Computed values

GW (G₀W₀@PBEsol) gives trigonal Ga<sub>3</sub>AlN<sub>4</sub> (P3m1) (ε_[0001] = -0.8%, uniaxial) a theoretical bandgap energy of 3.69 eV. As measured, Al0.25Ga0.75N (alloy) has an optical gap of 4.2 eV (film, nanostructure, 10 K, approximate absorption edge, waveguide layer in GaN quantum dot heterostructure, photoluminescence excitation). r²SCAN+rVV10 gives trigonal Y<sub>3</sub>AlN<sub>4</sub> (P3m1) a theoretical bandgap energy of 2.00 eV. HSE06@PBE predicts that orthorhombic GaAlAs<sub>2</sub> (Pmn2<sub>1</sub>) has a theoretical bandgap energy of 1.75 eV. GGA-PBE gives cubic MgCu<sub>4</sub>Sn (F-43m) (uniaxial [110] strain of +1.5%, laterally clamped) a theoretical bandgap energy of 0.00 eV. HSE06@PBE gives tetragonal Li<sub>6</sub>O<sub>2</sub>ClBr (P4/mmm) a theoretical bandgap energy of 6.21 eV. r²SCAN predicts that Y2Re4SiGeC2 (Amm2) (at 12 GPa) has a theoretical bandgap energy of 0.00 eV. MS2 predicts that MnRuGa2 (P4/mmm) has a theoretical bandgap energy of 0.00 eV. GW (G₀W₀@PBE) gives cubic perovskite calcium titanate a theoretical bandgap energy of 3.37 eV. In the lab, CaTiO3 (Pnma) shows a band gap of 3.4 eV (single crystal). r²SCAN predicts that orthorhombic Ag<sub>2</sub>Sc<sub>2</sub>TeSe<sub>3</sub> (Fmm2) (cell parameters taken from Ag<sub>2</sub>In<sub>2</sub>TeSe<sub>3</sub>) has a theoretical bandgap energy of 1.55 eV. PBEsol0 predicts that tetragonal LaCuOSe (lanthanum copper oxyselenide) (P4/nmm) (-1% (110) biaxial strain) has a theoretical bandgap energy of 3.32 eV. Measurements on unstrained LaCuOSe (P4/nmm) find a band gap of 2.8 eV (powder, diffuse reflectance absorption edge). DFT-LDA predicts that tetrataenite (NiFe) (uniaxial [001] strain of +1.5%, laterally clamped) has a theoretical bandgap energy of 0.00 eV. GGA-PBEsol gives CdNi3O4 (Pm-3m) (+0.5% uniaxial strain along [111]) a theoretical bandgap energy of 0.00 eV.